CsKAs3 (cesium potassium arsenide) (#69) / DFT (r2SCAN) / mean atomic volume 36 A^3/atom
MgZnSe2 (magnesium zinc selenide) (#123) / SevenNet-0 (machine-learned potential) / mean atomic volume 20 A^3/atom
RhCo3N (rhodium cobalt nitride) (#221) / PET-OMat-S (machine-learned potential) / mean atomic volume 11 A^3/atom
C18H4F4N4S4 (#2) / rVV10 / mean atomic volume 12 A^3/atom; vs lab value: volume 12.15 Å³/atom (93 K, diffraction)
BS (#194) / rev-vdW-DF2 / mean atomic volume 11 A^3/atom
Hf-Fe-Ir-Rh compound Hf4Fe2IrRh (#123) / DFT-PBEsol / mean atomic volume 16 A^3/atom
BSiSbN4 (#146) / hybrid DFT (HSE06) / mean atomic volume 14 A^3/atom
CaH2Te2 (#164) / rVV10 / mean atomic volume 27 A^3/atom